Calculated properties

compound  space group  system  measured  functional  remark  theoretical band gap E_g [eV]
trigonal Ge3SeS5  P3m1, #156  -  -  r²SCAN  -  0.19
monoclinic SrCaAl2Si2O8F2  C2, #5  biaxial ε_∥ = -2.25%, (010) plane  -  r²SCAN  -  6.27
orthorhombic Ca3SiO  Imma, #74  -  band gap 0.87 eV (powder, diffuse reflectance)  SCAN0  -  1.30
orthorhombic Sc9Hf2Zr  Immm, #71  -  -  PBEsol  -  0.00
2H-silicon carbide  P63mc, #186  +1.5% biaxial (11-20) strain at constant perpendicular cell length  unstrained SiC (2H, P63mc): band gap 3.2 eV  GFN1-xTB (tight binding)  -  2.64
orthorhombic GaAl3N3P  Amm2, #38  -  -  HSE12s  -  0.34
rhombohedral InHBrI  R3m, #160  -  -  LDA  -  0.00
TiF  R-3m  +2% biaxial strain in the (0001) plane  -  r2SCAN+D3(BJ)  -  0.00
orthorhombic RuGe2  Pnnm, #58  at the lattice parameters of PtGe2  -  r2SCAN+rVV10  doubtful: the gap is so narrow that the bands may be crossed or inverted  0.02
trigonal In6P3BiSb2  P3m1, #156  -  -  r2SCAN+rVV10  -  0.00
monoclinic InGaSSe  Cm, #8  biaxial ε_∥ = -1.5%, (001) plane  -  HSE06+D3(BJ)  -  2.13
trigonal HfTi2GeC4  P3m1, #156  -  -  r2SCAN50  -  3.88
monoclinic KLiMgTe2  Cm, #8  -  -  DD-r2SCANH  -  3.53
rock salt lanthanum nitride  Fm-3m, #225  -  -  PBEsol  -  0.00
trigonal InAlN2  P3m1, #156  uniaxial [0001] strain of +1.5%, laterally clamped  Al0.5In0.5N (alloy, wurtzite, P63mc): optical gap 2.56 eV (film, sputtered on sapphire, degenerate n-type 10^20-10^21 cm-3, Burstein-Moss shifted)  HSE06@PBE  -  1.90
LaMg2Ag4  I4/mmm  on the lattice of SrMg2Ag4  -  HSE12s  -  0.00
Cu3Au-type MnNi3  -  -  band gap 0 eV (ordered fcc, metallic, no gap)  WC  -  0.00
tetragonal TaMoCo6  P4/mmm, #123  -  -  HSE12s+SOC  -  0.00
monoclinic Rh10SnPb  C2/m, #12  uniaxial [100] strain of +2%, laterally clamped  -  HSE06  -  0.00
rhombohedral MgCdSe2  R3m, #160  under uniaxial strain of -2.4% in the [0001] direction  -  mTASK  -  3.19
1T-SnSe2  P-3m1  +4.5% uniaxial strain along [11-20]  SnSe2 (P-3m1): band gap 1.03 eV (n-type)  rVV10  -  0.00
Th2N2Se  P-3m1  -2% uniaxial strain along [1-100]  -  HISS+SOC  -  2.70
rhombohedral InAl5P6  R3, #146  at the lattice parameters of InGa5P6  -  HSE06  -  2.59
alpha-strontium metasilicate  C2/c, #15  biaxial ε_∥ = +1.6%, (100) plane  -  r2SCAN50  -  9.54
cubic Pd7Li  Fm-3m, #225  -  -  r²SCAN  -  0.00
hexagonal Hf5TiS6  P-62m, #189  biaxial ε_∥ = +2%, (0001) plane  -  r2SCAN-L  -  0.00
hexagonal Ni3Al2Bi  P-6m2, #187  -  -  PBEsol  -  0.00
trigonal CdZn5S3Te3  P3m1, #156  -  -  sX-LDA  -  0.27
monoclinic KNa2PO3S  Cm, #8  -  -  DD-RSH-CAM  -  7.47
trigonal Co2AgAl  P3m1, #156  under uniaxial strain of +2% in the [1-100] direction  -  r²SCAN  -  0.00
MgMoN2  P63/mmc  -  -  DSH  -  1.30
orthorhombic TaAsSe  Pbcm, #57  -  -  LDA  -  0.00